[DFT-r2SCAN] IrPtPd2Si4 [Pm], Cd substituting for Pd (next to 2 Pd, 2 Pt and 6 Si), 12.5% Cd: lattice constant a = 5.573 Å, lattice constant b = 3.551 Å, lattice constant c = 6.055 Å, mean distance from the doped site to its 10 nearest neighbours = 2.762 Å, change in volume per atom = 1.819 %
[DFT (LDA)] In3AlN4 [P3m1], C_N (site 4 of 4), 1/16 substitution: lattice constant a = 3.385 Å, lattice constant c = 11.16 Å, mean distance from the doped site to its 4 nearest neighbours = 2.122 Å, change in volume per atom = 0.373 %
[DFT-PBEsol] La2Co3 [Cmce]: lattice constant a = 4.710 Å, lattice constant b = 10.12 Å, lattice constant c = 7.586 Å, density = 8.348 g/cm³, mean distance to the nearest neighbour = 2.578 Å, shortest distance between two atoms = 2.355 Å; vs lab value: a = 4.853, b = 10.35, c = 7.801 Å (diffraction, on the paper's own axes)
[DFT-PBE] corundum-type indium(III) oxide: lattice constant a = 5.581 Å, lattice constant c = 14.77 Å, density = 6.945 g/cm³, mean distance to the nearest neighbour = 2.158 Å, shortest distance between two atoms = 2.158 Å; vs lab value: a = 5.478, c = 14.51 Å (rhombohedral), density = 7.31 g/cm³ (rhombohedral, calculated from the unit cell)
[DFT-r2SCAN] Si2CGe [Pmm2], Ga substituting for Si (next to 2 Ge and 2 Si), 1 in 16: lattice constant a = 3.240 Å, lattice constant b = 3.662 Å, lattice constant c = 5.204 Å, mean distance from the doped site to its 4 nearest neighbours = 2.400 Å, change in volume per atom = -0.560 %
[DFT-PBEsol] Ni2GeSi [P21/m], Co_Ni (site 1 of 2), 25% Co-doped: lattice constant a = 5.250 Å, lattice constant b = 3.275 Å, lattice constant c = 5.742 Å, mean distance from the doped site to its 10 nearest neighbours = 2.501 Å, change in volume per atom = -0.998 %
[DFT-PBEsol] Ga3As2Sb [Cm], Be_Ga (site 2 of 6), 8.33% Be-doped: lattice constant a = 13.52 Å, lattice constant b = 4.028 Å, lattice constant c = 11.63 Å, mean distance from the doped site to its 4 nearest neighbours = 2.323 Å, change in volume per atom = -2.710 %
[DFT-PBE] GeSi3 [P3m1], As_Ge, 11.1% As-doped: lattice constant a = 3.900 Å, lattice constant c = 6.421 Å, mean distance from the doped site to its 4 nearest neighbours = 2.445 Å, change in volume per atom = -0.039 %